First-principles data

Formula, Symmetry, System, Theory, Remark, Result, measured
O9 Pb3 Ti2 Zr1, No. 6, uniaxial strain ε = +2.4% along [001], B3LYP, -, calculated smallest direct gap 3.949 eV, -
Ni2 S1 Se2, No. 166, -, PBEsol+DMFT, -, largest lasting moment of a d shell in the paramagnet 0.149 μB; largest instantaneous moment of a d shell 1.096 μB; mass enhancement of the quasiparticles 1.296, -
Pt5Ag3, R-3m, -, HSE, -, calculated band gap 0.00 eV, -
As1 Bi1 Se2 Te1, No. 166, with the lattice vectors of BiSbSe2Te, HSE06+D3, -, calculated band gap 0.95 eV, -
F5 Mn1 Tl2, No. 123, -, PET-OMat-S (machine-learned potential), without LO-TO splitting, highest zone-center phonon frequency 530 cm⁻¹, -
C8 Cr3 Hf2 Ta3, No. 10, -, PET-OMat-S (machine-learned potential), -, shear modulus (Hill average) 154.9 GPa; Young's modulus (Hill average) 384.4 GPa; Poisson's ratio (Hill average) 0.240; longitudinal speed of sound in a polycrystal 6.357 km/s; transverse speed of sound in a polycrystal 3.716 km/s; elastic Debye temperature 557.5 K, -
ordered BaHf0.5Zr0.5F6, No. 21, -, GGA-PBEsol, -, volume 14.8 Å³ per atom, -
Al1 Co8 Nb1 Ti2, No. 69, "+2% biaxial strain in (001), no Poisson relaxation", r2SCAN+rVV10, -, calculated band gap 0.00 eV, -
Co2 Ti5, No. 15, uniaxial strain ε = -2% along [010], PET-OMat-S (machine-learned potential), -, volume 15.4 Å³ per atom, -
C22 I14, No. 12, -, r2SCAN+D3(BJ), -, density 3.867 g/cm³; mean distance to the nearest neighbour 1.650 Å; lattice constant a 15.26 Å; lattice constant b 10.00 Å; lattice constant c 11.86 Å; β of the conventional cell 104.4 °, -
Ag2 Ge1 O4 Pb1, No. 23, external pressure of 16 GPa, r²SCAN, -, hole mass (harmonic mean over directions) 0.817 m_e, -
MoO3-II, No. 11, uniaxial strain ε = +3% along [100], r2SCAN+rVV10, -, lattice constant a 4.020 Å; lattice constant b 3.674 Å; lattice constant c 6.960 Å; density 4.790 g/cm³; mean distance to the nearest neighbour 1.758 Å; shortest distance from Mo to its first shell of neighbours 1.676 Å, "MoO3 (P21/m): a = 3.954, b = 3.687, c = 7.095 Å (on the paper's own axes); unstrained MoO3 (rhombic, Pnma): density 4.7 g/cm³"
K2Fe2AlGaH12, C2, +1.5% biaxial strain in the (001) plane, HSE, -, calculated smallest direct gap 3.527 eV, -
Ni2 Ru1 Si4 W2, No. 156, -, GGA-PBEsol, without LO-TO splitting, highest zone-center phonon frequency 355 cm⁻¹, -
ordered CaGa3Si0.5Ge0.5, No. 38, -, HSE, -, density of states within about 0.2 eV of the Fermi level 0.202 states/eV per atom, -
gamma-Ni, -, uniaxial strain ε = +0.75% along [111], vdW-DF-cx, -, "density of states within about 0.2 eV of the Fermi level 1.707 states/eV per atom; mean Fermi velocity 2.803 10⁵ m/s; spin polarisation near the Fermi level -80.05 %; largest spin moment on one atom 0.622 μB; energy relative to the unstrained cell 0.882 meV/atom; uniaxial stress, positive in tension 3.008 GPa", "unstrained Ni (fcc, Fm-3m): ordered moment 0.6 μB (for Ni, 0 K, neutron diffraction)"
ordered Zr0.5Ti0.5SnSe, No. 99, external pressure of 4 GPa, N12, -, density of states within about 0.2 eV of the Fermi level 0.410 states/eV per atom, -
Cu3 Ni5, No. 65, -, EAM (force field), -, lowest optical phonon at the zone centre (negative if imaginary) 129.2 cm⁻¹, -
Al4 Co2 Cu1 Ni1, No. 25, -, r²SCAN, -, density of states within about 0.2 eV of the Fermi level 0.336 states/eV per atom; shear modulus (Hill average) 100.4 GPa; Young's modulus (Hill average) 253.2 GPa; Poisson's ratio (Hill average) 0.261; longitudinal speed of sound in a polycrystal 7.107 km/s; transverse speed of sound in a polycrystal 4.043 km/s, -
Lu1 Nb1 O4, No. 141, -, r²SCAN, -, calculated band gap 4.49 eV, -
Mg2Hg2Zn3S7, Cm, -, MACE-MPA-0 (machine-learned potential), -, formation energy -0.78 eV per atom, -
I6 Mg1 Na1 Y1, No. 149, -, MN15-L, doubtful, hole mass (harmonic mean over directions) 1.000 m_e, -
C16H15, P-1, at 1 GPa, rVV10, doubtful: the cell isn't fully relaxed, lowest optical phonon at the zone centre (negative if imaginary) 60.87 cm⁻¹, -
Pb1 Se2 Zn1, No. 26, -, HSE, -, calculated smallest direct gap 2.396 eV; median energy of the optical transitions 5.277 eV, -
Nb1 Sb1 Ti1, No. 62, -, HSEsol+SOC, -, density of states within about 0.4 eV of the Fermi level 0.386 states/eV per atom; energy relative to the I4mm structure -33.08 meV/atom, -
Fe1 Pt5, No. 65, spins antiparallel between neighbouring (001) planes, N12, -, density of states within about 0.4 eV of the Fermi level 1.157 states/eV per atom; largest spin moment on one atom 3.062 μB, -
Pt1 Se3 Sn1 Te3 Zr1, No. 8, -, r2SCAN+D3(BJ), -, lattice constant a 37.60 Å; lattice constant b 3.886 Å; lattice constant c 6.716 Å; density 7.048 g/cm³; mean distance to the nearest neighbour 2.690 Å; β of the conventional cell 100.2 °, -
stannite Ag2ZnSiSe4, I-42m, -1.5% biaxial strain in the (001) plane, SevenNet-l3i5 (machine-learned potential), -, "energy relative to the unstrained cell 1.898 meV/atom; mean in-plane stress, positive in tension -0.813 GPa", -
Co6 Ge4 Pt1, No. 156, (0001)-plane biaxial strain: +1.5%, LDA, -, calculated band gap 0.00 eV, -
Mo1 Nb3 Ta2 W6, No. 71, external pressure of 1.5 GPa, r²SCAN, -, density of states within about 0.4 eV of the Fermi level 0.570 states/eV per atom, -
Au1 Co1 Rh6, No. 123, -, PET-OMat-S (machine-learned potential), not the ground state, volume 14.2 Å³ per atom, -
Al1 Ga4 In1 N6, No. 65, uniaxial strain ε = +0.8% along [001], HSE, -, lowest optical phonon at the zone centre (negative if imaginary) 81.67 cm⁻¹, -